DFT results

ZrSiS (space group #129) by r2SCAN => sound velocity, longitudinal 7.28 km s⁻¹, transverse sound velocity 4.39 km s⁻¹, Debye temperature 559 K
GdPt (space group #62) by B3LYP => a-axis length 7.243 Å, length of lattice vector b 4.603 Å, c lattice constant 5.686 Å [lab value: a = 7.088, b = 4.499, c = 5.591 Å (polycrystal, diffraction, on the paper's own axes)]